First-principles data

When the (110) surface of MgZnSi2O6 (space group C2/c) (12.9 Å film) is calculated with r²SCAN, the calculated direct gap E$_{g}$,dir is 4.037 eV.
We ran HSE06 on Li$_{2}$Nb$_{2}$SSe$_{3}$ (space group No. 156) and found that its calculated direct gap E$_{g}$,dir is 1.438 eV.
When the (11-20) CaSb surface (space group No. 160) (4.8 Å film) is calculated with r²SCAN, the calculated direct gap E$_{g}$,dir is 0.643 eV.
When the (111) surface of ceria (CeO$_{2}$) (space group No. 225) (6.2 Å film) is calculated with HSE06, the calculated direct gap E$_{g}$,dir is 3.667 eV. In the lab, bulk CeO2 (fluorite, Fm-3m) shows a smallest direct gap of 3.37 eV (powder, diffuse reflectance).
When a two-dimensional (2D) nanosheet of GeS$_{3}$Sn (space group No. 14) (1 layer) is calculated with HSE06@PBE, the calculated direct gap E$_{g}$,dir is 2.691 eV. In experiments on bulk GeS3Sn (P21/c), the band gap is 2.23 eV.
When the (110) Li$_{2}$NaSb surface (space group No. 225) (7.2 Å film) is calculated with HSE06, the calculated direct gap E$_{g}$,dir is 0.936 eV.
We ran MS1 on a sheet of Sn4Ge4Se5Te3 (space group Pm) (2 layers) (remark: doubtful: the cells may differ in a second way, such as a distortion that only some of them made, so their differences needn't come from the stated change) and found that its calculated direct gap E$_{g}$,dir is 0.421 eV.
When the (010) surface of Sr2N2Cl (space group C2/c) (4.1 Å film) is calculated with HSE06 (remark: doubtful), the calculated direct gap E$_{g}$,dir is 0.401 eV.
When the (010) Cd$_{2}$Te$_{3}$Zn surface (space group No. 9) (6.7 Å film) is calculated with PBEsol, the calculated direct gap E$_{g}$,dir is 1.597 eV.
We ran r2SCAN+SOC on the (010) In$_{2}$MoO$_{8}$Te surface (space group No. 65) (10.4 Å film) (remark: doubtful: the gap is so narrow that the bands may be crossed or inverted) and found that its calculated direct gap E$_{g}$,dir is 0.315 eV.
We ran HISS on the (11-20) GaIn$_{3}$N$_{5}$Sc surface (space group No. 160) (6.9 Å film) and found that its calculated direct gap E$_{g}$,dir is 2.380 eV.
We ran HSE06@PBE on a two-dimensional (2D) nanosheet of MoS$_{3}$TeW (space group No. 8) (2 layers) and found that its calculated direct gap E$_{g}$,dir is 0.983 eV.
We ran PBEsol on a film, in (001) orientation, of AgCl$_{2}$Cs (about 11 Å thick, with Cu for the outermost Ag) and found that its calculated direct gap E$_{g}$,dir is 1.573 eV.
When the (11-20) surface of InBSb2 (space group P3m1) (8.1 Å film) is calculated with HSE06, the calculated direct gap E$_{g}$,dir is 0.984 eV.
When the (10-11) surface of Li2ZrF6 (space group P-31m) (12.6 Å film) is calculated with SOGGA, the calculated direct gap E$_{g}$,dir is 6.493 eV.
When H$_{2}$ILa (space group No. 164) is calculated with MS-PBEl, the calculated direct gap E$_{g}$,dir is 2.987 eV.
When CrCu$_{2}$Se$_{4}$ (space group No. 121) is calculated with LDA (remark: doubtful: the gap is so narrow that the bands may be crossed or inverted), the calculated direct gap E$_{g}$,dir is 0.360 eV.
We ran HSE06 on the (010) HfO$_{3}$Pb surface (space group No. 11) (8.6 Å film) and found that its calculated direct gap E$_{g}$,dir is 4.005 eV. When bulk HfO3Pb (perovskite, Pbam) is measured, the band gap is 3.4 eV (optical measurement).
We ran LDA on CsS$_{3}$Sn (space group No. 2) and found that its calculated direct gap E$_{g}$,dir is 1.800 eV. Measurements on it find a band gap of 2.44 eV (triclinic).
When C3NH5Br (space group P-1) is calculated with rVV10, the calculated direct gap E$_{g}$,dir is 3.539 eV.
We ran evGW0@r2SCAN on the (110) half-Heusler LiMgN surface (7.0 Å film) and found that its calculated direct gap E$_{g}$,dir is 3.196 eV. In experiments on bulk LiMgN (alloy, Fm-3m), the band gap is 3.2 eV (photoacoustic spectroscopy).
When Cd$_{2}$SeTe$_{2}$Zn (space group No. 36) is calculated with rMS-RPBEl, the calculated direct gap E$_{g}$,dir is 1.015 eV.
When La$_{4}$N$_{2}$O$_{3}$ (space group No. 12) is calculated with r²SCAN, the calculated direct gap E$_{g}$,dir is 2.066 eV.
We ran HSE06 on the (010) surface of Cd3ZnTe4 (space group Pmc21) (15.6 Å film) and found that its calculated direct gap E$_{g}$,dir is 1.968 eV.
When a sheet of UO2F2 (space group R-3m) (4 layers) is calculated with HISS, the calculated direct gap E$_{g}$,dir is 6.433 eV and the directionally averaged hole effective mass (harmonic mean) is 5.687 m_0.
When the (100) surface of K2MgH4 (space group I4/mmm) (10.0 Å film) is calculated with HSE06, the calculated direct gap E$_{g}$,dir is 3.401 eV.
We ran HSE06 on Fr2Te3 (space group Cmc21) and found that its calculated direct gap E$_{g}$,dir is 1.358 eV.
When the (110) surface of NaBi3O4Br2 (space group Amm2) (5.9 Å film) is calculated with HISS, the calculated direct gap E$_{g}$,dir is 3.567 eV.
We ran PBEsol on the (010) Cd$_{5}$S$_{2}$SeTe$_{2}$ surface (space group No. 8) (8.7 Å film) and found that its calculated direct gap E$_{g}$,dir is 1.458 eV.
We ran HSE06 on the (101) Br$_{6}$Rb$_{2}$Te surface (space group No. 87) (18.6 Å film) and found that its calculated direct gap E$_{g}$,dir is 2.941 eV.
We ran r²SCAN on the (010) BiInS$_{2}$ surface (space group No. 12) (7.4 Å film) and found that its calculated direct gap E$_{g}$,dir is 0.464 eV.
When the (001) AgAs$_{2}$ surface (space group No. 14) (15.4 Å film) is calculated with mTASK, the calculated direct gap E$_{g}$,dir is 0.505 eV.